| Formula | Space group | Case | Theory | Remark | Result | experiment |
|---|---|---|---|---|---|---|
| IrPt7 | Cmmm | (001) biaxial strain, ε = -1% | PBEsol | - | volume per atom 15 Å^3/atom | - |
| K3Sb | P6_3/mmc | - | PBEsol0 | - | theoretical E_g^dir 1.665 eV | band gap = 1.1 eV (hexagonal, n-type photocathode) |
| pyrite-type PdSe2 | - | under uniaxial strain of -0.8% in the [110] direction | PBE | - | DOS near E_F (about ±0.4 eV) 0.581 states/eV per atom | - |
| ordered ZnTe0.25S0.25Se0.5 | P3m1 | (0001) biaxial strain, ε = -2% | LDA | - | volume per atom 21 Å^3/atom | - |
| LuTaO4 | P-4m2 | at 6 gigapascals | PET-OMat-S (machine-learned potential) | - | volume per atom 11 Å^3/atom | LuTaO4 (P2/c) at ambient pressure: volume = 11.92 Å³/atom (diffraction) |
| ordered PbNb0.5Ta0.5O3 | P4/mmm | - | SevenNet-0 (machine-learned potential) | - | bulk modulus B 163 GPa | - |
| ordered ZnS0.5Se0.5 | Pmn2_1 | - | HSE06@PBE | - | theoretical electronic band gap 2.7 eV | - |
| ordered Cs0.5Rb0.5I4 | Pc | (001) biaxial strain, ε = +1% | HSE06@PBE | - | theoretical electronic band gap 2.6 eV | - |
| rock-salt HgTe | Fm-3m | started as rocksalt | rSCAN | - | DOS near E_F (about ±0.2 eV) 0.537 states/eV per atom; mean magnitude of the group velocity on the Fermi surface 7.982 10⁵ m/s | - |
| AlBAs2 | P-6m2 | - | r²SCAN+rVV10 | - | DOS near E_F (about ±0.2 eV) 0.054 states/eV per atom | - |
| hexagonal close-packed Pd | - | - | PW91 | - | transverse sound velocity v_t of the polycrystalline aggregate 1.834 km/s; elastic Debye temperature θ_D 248.4 K | Pd (fcc, Fm-3m): transverse speed of sound = 1900 m/s, Debye temperature = 275 K (298 K, calorimetric) |
| rock-salt LiCl | Fm-3m | at 12 gigapascals | GW (G0W0@LDA) | - | theoretical E_g^dir 9.997 eV | LiCl (Fm-3m) at ambient pressure: band gap = 9.5 eV (approximate, exciton absorption not clearly separated, optical absorption) |
| D022 TiAl3 | - | - | EAM (force field) | doubtful: it relaxed to a cell whose proportions differ from the given one's by over 8% | min. optical phonon freq. at Γ (imag. as negative) 159.5 cm-1 | - |
| Zn3Sb2P4 | P-43m | - | MACE-MPA-0 (machine-learned potential) | - | aggregate compressional wave velocity V_P 3.803 km/s; transverse sound velocity v_t of the polycrystalline aggregate 1.312 km/s; elastic Debye temperature θ_D 154.1 K | - |
| CoSi | Pmmn | - | RPBE | - | net magnetic moment μ 0.2 Bohr magnetons per atom | - |
| FeB-type TiSi | Pnma | +1% biaxial strain in the (001) plane | PBEsol | - | theoretical electronic band gap 0.0 eV | unstrained TiSi (Pnma): band gap = 0 eV (metallic, no gap) |
| cubic ZnSe | - | - | PBE+D3(BJ) | - | VRH shear modulus G 27.82 GPa; VRH Young's modulus 73.30 GPa; elastic constant C44 38.85 GPa | shear modulus = 28.5 GPa (polycrystal), Young's modulus = 67 GPa (zincblende), C44 = 44.1 GPa (298 K) |
| Y4As2Te3 | P-6m2 | on the lattice of Y4As2Se3 | PBEsol | - | average nearest-neighbour interatomic distance 2.849 Å; average nearest-neighbor distance at the 4-coordinate Te site 2.798 Å | - |
| ordered GeZr0.5Hf0.5O3 | Pmm2 | - | rev-vdW-DF2 | - | theoretical electronic band gap 1.5 eV | - |
| Ga2LuAlO6 | R3 | under uniaxial strain of +2% in the [0001] direction | PBE | - | effective mass of electrons 0.30 m_e | - |
| K2Mn2Sn2O7 | P-31m | - | PBE+U | - | net magnetic moment μ 0.0 Bohr magnetons per atom | - |
| ordered Hf0.5Ti0.5SeTe | - | free-standing 2D crystal, in-plane strain: +1%, biaxial | PBE | doubtful | DOS near E_F (about ±0.2 eV) 0.280 states/eV per atom | - |
| CoAl3 | P4/mmm | - | PBE | - | min. optical phonon freq. at Γ (imag. as negative) 93.03 cm-1 | - |
| CoPdNi2 | Pmm2 | - | EAM (force field) | without LO-TO splitting | highest optical phonon frequency at Γ 278 cm-1 | - |
| Pb2ZrSnO6 | P4mm | -0.75% biaxial strain in the (100) plane | PBEsol | doubtful | hole effective mass (harmonic mean over directions) 0.951 m_e | - |
| ordered Sn0.5Ge0.5Se0.5Te0.5 | Pmm2 | - | LDA | - | E_form -0.2 eV per atom | - |
| C3Si2 | R3m | - | HSEsol | - | theoretical E_g^dir 2.788 eV | - |
| Ca2MgH4Sb2O10 | P-1 | lattice fixed to that of Ca2MgH4P2O10 | PBE | - | theoretical electronic band gap 2.8 eV | - |
| K2PdC2 | P-3m1 | -1.2% uniaxial strain along [0001] | vdW-DF-cx | - | volume per atom 24 Å^3/atom | - |
| HfGeZr2S8 | P-42m | - | PBE | - | mass per unit volume 4.777 g cm⁻³; average nearest-neighbour interatomic distance 2.438 Å; unit-cell parameter a 6.230 Å; cell length c 6.180 Å; average distance from the S site to its first coordination shell 2.492 Å | - |
| RuNiSi2 | Pmc2_1 | - | PBEsol | - | mass per unit volume 7.129 g cm⁻³; average nearest-neighbour interatomic distance 2.331 Å; unit-cell parameter a 3.003 Å; b-axis lattice constant 6.042 Å; cell length c 5.545 Å; average nearest-neighbor distance at the 6-coordinate Ru site 2.424 Å | - |
| C2Si | P3m1 | -2.4% biaxial strain in the (0001) plane | CHGNet 0.3.0 (machine-learned potential) | - | min. optical phonon freq. at Γ (imag. as negative) 182.7 cm-1 | - |